At the SevenNet-0 (machine-learned potential) level, cubic WO<sub>3</sub> (space group #221) shows a lowest zone-center optical phonon frequency (negative if imaginary) of -71.16 cm⁻¹.
At the PBE level, YAl3N4 (space group Pm-3m) (on the lattice of YSc3N4) shows a harmonic average of the effective mass of holes over crystal directions of 0.197 m0.
At the LDA level, a sheet of MgSiS3 shows a density of states within about 0.2 eV of the Fermi energy of 0.301 states/eV per atom.
At the SevenNet-l3i5 (machine-learned potential) level, cubic Fe (space group #225) shows a cell volume per atom of 11 Å3/atom. Experiment gives it a volume of 11.58 Å³/atom (diffraction).
At the PBE level, monoclinic GaTaSe<sub>4</sub> (space group #10) (remark: doubtful: it includes the strain energy of another functional's geometry) shows a formation energy per atom of -0.6 eV per atom.
At the HSE06@PBE level, elpasolite Cs<sub>2</sub>NaLuCl<sub>6</sub> shows a calculated bandgap energy of 6.9 eV.
At the PBEsol level, tetragonal YPtGa<sub>3</sub> (space group #119) shows a formation energy per atom of -0.7 eV per atom.
According to MACE-MPA-0 (machine-learned potential), trigonal Ta<sub>3</sub>Nb<sub>3</sub>CN<sub>2</sub> (space group #156) (-2.25% biaxial strain in the (0001) plane, other dimensions held) has an E<sub>strain</sub> of 27.89 meV atom⁻¹ and an average in-plane stress (σ<sub>xx</sub> + σ<sub>yy</sub>)/2 (tensile > 0) of -15.92 GPa.
At the PET-MAD-S 1.6 (machine-learned potential) level, chalcopyrite-type ZnSnSb<sub>2</sub> (-0.8% uniaxial strain along [001]) (remark: without LO-TO splitting) shows a highest optical phonon frequency at Γ of 204 cm⁻¹.
According to r²SCAN, trigonal LaScO<sub>3</sub> (space group #156) has a calculated minimum vertical band gap of 4.250 eV. As measured, LaScO3 (Pnma) has a band gap of 6.0 eV (onset of optical conductivity).
According to PBEsol, cubic Sr<sub>2</sub>ZrFeO<sub>6</sub> (space group #225) has a density of states within about 0.2 eV of the Fermi energy of 0.359 states/eV per atom, a DOS spin polarization near E<sub>F</sub> of -99.98 % and a largest local magnetic moment (spin contribution) of 1.696 μ_B.
According to PBE, tetragonal LaPdAl<sub>3</sub> (space group #107) has a crystal density of 5.246 g/cm³, an average nearest-neighbor distance of 2.654 Å, a cell length a of 4.369 Å, a lattice constant c of 10.82 Å and an average distance from the Pd site to its 5 nearest neighbors of 2.514 Å.